{"compound": "cubic BaCaHfZrO6", "space_group": "F-43m, cubic", "method": "DFT (PBEsol)", "volume [Å³/atom]": 14}
{"compound": "tetragonal germanium monoxide", "space_group": "P4/nmm, tetragonal", "system": "at a pressure of 0.5 GPa", "method": "rev-vdW-DF2", "volume [Å³/atom]": 14}
{"compound": "trigonal ordered Ta0.5Nb0.5Al5", "space_group": "P312, trigonal", "system": "(0001)-plane biaxial strain: +0.75%", "method": "PET-OMAD-S (machine-learned potential)", "volume [Å³/atom]": 16}
{"compound": "IrMn", "space_group": "P4/mmm", "method": "DFT (PBEsol)", "remark": "not the ground state", "volume [Å³/atom]": 12, "observed": "volume 13.53 Å³/atom (diffraction)"}